First-principles data

[LDA] AgInTe2 in P-421m, No. 113 (remark: without LO-TO splitting): highest-frequency Γ mode without LO–TO splitting = 151 cm^-1; vs lab value: AgInTe2 (I-42d): highest zone-centre phonon 168 cm⁻¹ (far-infrared reflectivity)